Experiment gives AgCl (Fm-3m) an electronic permittivity of 3.97 and a refractive index of 1.9803 (at 10000 nm, 297.05 K). According to GGA-PBEsol, rocksalt AgCl (initial structure: rock salt) has a mean high-frequency relative permittivity of 5.470, a long-wavelength refractive index n_∞ averaged over polarisation directions of 2.339 and an optical birefringence (extraordinary minus ordinary) of 0.000. At the GGA-PBEsol level, Pb2SSe (P3m1) (remark: doubtful) shows a mean high-frequency relative permittivity of 10.99 and a long-wavelength refractive index n_∞ averaged over polarisation directions of 3.315. At the GGA-PBEsol level, CdInAlO4 (R3m) (-0.75% (0001) biaxial strain) (remark: doubtful) shows a mean high-frequency relative permittivity of 4.651 and a long-wavelength refractive index n_∞ averaged over polarisation directions of 2.156. In the lab, unstrained NaCl (Fm-3m) shows an electronic permittivity of 2.32. In the lab, unstrained NaCl (rocksalt, Fm-3m) shows a refractive index of 1.544 (white light). At the GGA-PBEsol level, NaCl (in the unit cell of NaBr) shows a mean high-frequency relative permittivity of 2.425, a long-wavelength refractive index n_∞ averaged over polarisation directions of 1.557 and an optical birefringence (extraordinary minus ordinary) of 0.000. According to GGA-PBEsol, Al4PAs3 (P-43m) (-1% uniaxial strain along [001]) (remark: doubtful) has a mean high-frequency relative permittivity of 9.216 and a long-wavelength refractive index n_∞ averaged over polarisation directions of 3.036. At the GGA-PBE level, GaAl2As3 (P3m1) (remark: doubtful) shows a mean high-frequency relative permittivity of 11.21. In the lab, unstrained ZnSe (F-43m) shows an electronic permittivity of 5.9 and a refractive index of 2.4 (mean value). At the GGA-PBEsol level, ZnSe (-2% (001) biaxial strain) (remark: doubtful) shows a mean high-frequency relative permittivity of 7.402 and a long-wavelength refractive index n_∞ averaged over polarisation directions of 2.721. Experiment gives unstrained AlSb (F-43m) a refractive index of 3.2 (optical region). Experiment gives unstrained AlSb (cubic, F-43m) an electronic permittivity of 10.24. At the GGA-PBE level, wurtzite AlSb (P63mc) (+2.4% (0001) biaxial strain) (remark: doubtful) shows a mean high-frequency relative permittivity of 12.34 and a long-wavelength refractive index n_∞ averaged over polarisation directions of 3.513. Experiment gives Si3N4 (amorphous) an electronic permittivity of 4.2. At the RPBE+D3 level, willemite-II Si3N4 shows a mean high-frequency relative permittivity of 4.645. Experiment gives AlP (F-43m) at ambient pressure an electronic permittivity of 7.5 (300 K). Experiment gives AlP (zincblende, F-43m) at ambient pressure a refractive index of 3 (298 K). According to RPBE+D3, zinc-blende AlP (F-43m) (at 3 GPa) has a mean high-frequency relative permittivity of 7.931, a long-wavelength refractive index n_∞ averaged over polarisation directions of 2.816 and an optical birefringence (extraordinary minus ordinary) of 0.000. In the lab, unstrained GeO2 (P42/mnm) shows an electronic permittivity of 4.4 (along c). In the lab, unstrained GeO2 (tetragonal, rutile, P42/mnm) shows a refractive index of 2.05. According to GGA-PBE, tetragonal GeO2 (+1.5% (001) biaxial strain) (remark: doubtful) has a mean high-frequency relative permittivity of 4.626 and a long-wavelength refractive index n_∞ averaged over polarisation directions of 2.151. At the GGA-PBE level, YInO3 (R3c) shows a mean high-frequency relative permittivity of 4.422, a long-wavelength refractive index n_∞ averaged over polarisation directions of 2.103 and an optical birefringence (extraordinary minus ordinary) of -0.055. According to GGA-PBEsol, GaAl3As4 (Amm2) (uniaxial [100] strain of +1.5%) (remark: doubtful: the k-mesh, or the interpolation on it, may be too coarse) has a mean high-frequency relative permittivity of 10.59. According to LDA, GaBN2 (P3m1) has a mean high-frequency relative permittivity of 5.408, a long-wavelength refractive index n_∞ averaged over polarisation directions of 2.325 and an optical birefringence (extraordinary minus ordinary) of 0.091. In experiments on ZnO (P63mc), the electronic permittivity is 3.7. According to GGA-PBE, B1 ZnO has a mean high-frequency relative permittivity of 5.530. According to GGA-PBE, B4P3N (P-43m) (remark: doubtful) has a mean high-frequency relative permittivity of 9.081 and a long-wavelength refractive index n_∞ averaged over polarisation directions of 3.014. According to GGA-PBEsol, Ca3AsBr3 (Pm-3m) (on the lattice of Ca3AsCl3) (remark: doubtful) has a mean high-frequency relative permittivity of 5.735 and a long-wavelength refractive index n_∞ averaged over polarisation directions of 2.395. According to GGA-PBEsol, In3ClBr2 (P-6m2) (remark: doubtful) has a mean high-frequency relative permittivity of 6.552. According to GGA-PBE, Zr3PtS8 (R-3m) (remark: doubtful) has a mean high-frequency relative permittivity of 10.09 and a long-wavelength refractive index n_∞ averaged over polarisation directions of 3.176. Measurements on unstrained ZnTe (zincblende, F-43m) find an electronic permittivity of 7.3. According to PBE+D3(BJ), ZnTe (+3% (001) biaxial strain) (remark: doubtful) has a mean high-frequency relative permittivity of 9.041. According to GGA-PBE, InGa2Al3N6 (P3m1) (-0.8% (10-10) biaxial strain) (remark: doubtful) has a mean high-frequency relative permittivity of 5.545 and a long-wavelength refractive index n_∞ averaged over polarisation directions of 2.355. According to GGA-PBEsol, Al2AsSb (P-4m2) (remark: doubtful) has a mean high-frequency relative permittivity of 11.30 and a long-wavelength refractive index n_∞ averaged over polarisation directions of 3.362. At the GGA-PBE level, CuAu-ordered GaAlAs2 (P-4m2) (+2% biaxial strain in the (001) plane, other dimensions held) (remark: doubtful) shows a mean high-frequency relative permittivity of 13.75 and a long-wavelength refractive index n_∞ averaged over polarisation directions of 3.708. According to GGA-PBEsol, Ga3AlP3As (P3m1) (remark: doubtful) has a mean high-frequency relative permittivity of 10.44 and a long-wavelength refractive index n_∞ averaged over polarisation directions of 3.231. According to GGA-PBE, BaCd2P2 (P-3m1) (remark: doubtful) has a mean high-frequency relative permittivity of 12.38 and a long-wavelength refractive index n_∞ averaged over polarisation directions of 3.519. At the GGA-PBEsol level, Na4BaS2Br2 (P4/mmm) (in the unit cell of Na4BaS2I2) shows a mean high-frequency relative permittivity of 3.193 and a long-wavelength refractive index n_∞ averaged over polarisation directions of 1.787. According to GGA-PBEsol, Cu2CN2 (I4/mmm) (-1.5% (100) biaxial strain) has a mean high-frequency relative permittivity of 6.702 and a long-wavelength refractive index n_∞ averaged over polarisation directions of 2.589. At the AM05 level, InAlN2 (P3m1) (+1.5% (0001) biaxial strain) (remark: doubtful) shows a mean high-frequency relative permittivity of 6.532 and a long-wavelength refractive index n_∞ averaged over polarisation directions of 2.556. According to PBE+D3(BJ), O1-NiO2 (+0.75% (0001) biaxial strain) (remark: doubtful) has a mean high-frequency relative permittivity of 13.48. According to GGA-PBE, YScInN3 (I4mm) (remark: doubtful) has a mean high-frequency relative permittivity of 10.65 and a long-wavelength refractive index n_∞ averaged over polarisation directions of 3.264. In experiments on SiC (P63mc) at ambient pressure, the electronic permittivity is 6.51 (in the basal plane, long-wavelength limit of Cauchy fit to measured indices). According to PW91, wurtzite SiC (under a pressure of 12 GPa, initially wurtzite-type) has a mean high-frequency relative permittivity of 6.876. According to GGA-PBE, Ag2PtF6 (P-3m1) has a mean high-frequency relative permittivity of 3.653, a long-wavelength refractive index n_∞ averaged over polarisation directions of 1.911 and an optical birefringence (extraordinary minus ordinary) of -0.040.